Zn2PBr (R3m), -1% biaxial strain in the (0001) plane
functional: PBE+D3(BJ)
V/N: 23.0 Å3/atom

ZrNbO4 (R-3m)
functional: PBE
V/N: 10.9 Å3/atom

tetragonal Ge₃Si (#115), -1.5% axial strain in the [100] direction
functional: PET-OMat-S (machine-learned potential)
V/N: 22.7 Å3/atom

rhombohedral Hg₂STe (#160), +1.5% axial strain in the [112̄0] direction
functional: optB88-vdW
V/N: 32.3 Å3/atom

Co2Pt3Ni (C2/m), -0.5% biaxial strain in the (001) plane
functional: EAM (force field)
V/N: 12.8 Å3/atom

tetragonal rutile SnO₂, under biaxial strain of +0.8% in the (001) plane
functional: revTPSS
V/N: 12.4 Å3/atom
expt.: unstrained SnO2 (P42/mnm): volume 11.91 Å³/atom (diffraction)

ThNi2P2 (P4/nmm), +1.5% biaxial strain in the (100) plane
functional: PBEsol
V/N: 14.9 Å3/atom

L12 PtCu₃
functional: PBE
V/N: 13.0 Å3/atom

tetragonal HgPtAs (mercury platinum arsenide) (#129), pressure: 1.5 GPa
functional: PET-OMAD-S (machine-learned potential)
V/N: 18.2 Å3/atom

Pb3S2Te (P-3m1)
functional: PET-MAD-S 1.6 (machine-learned potential)
V/N: 29.4 Å3/atom

rhombohedral Li₂TaNbO₆ (lithium tantalum niobium oxide) (#146), under biaxial strain of +2.4% in the (0001) plane
functional: PBE
V/N: 11.2 Å3/atom

trigonal CoZnO₂ (cobalt zinc oxide) (#156), under biaxial strain of -2.4% in the (0001) plane
functional: PBEsol
V/N: 11.2 Å3/atom

C14 Laves phase NbFe2 (P63/mmc), -1% biaxial strain in the (0001) plane
functional: PBE
V/N: 12.8 Å3/atom

trigonal HfSSe (#156), under biaxial strain of +1% in the (0001) plane
functional: PET-OMAD-S+D3(BJ) (machine-learned potential)
V/N: 21.7 Å3/atom

rhombohedral BiFeO₃ (#161), -0.5% axial strain in the [112̄0] direction
functional: MACE-MPA-0 (machine-learned potential)
remark: not the ground state
V/N: 13.1 Å3/atom
expt.: unstrained BiFeO3 (R3c): volume 12.40 Å³/atom (10 K, diffraction)

tetragonal CuRhAl₂ intermetallic (#123)
functional: LDA
V/N: 12.7 Å3/atom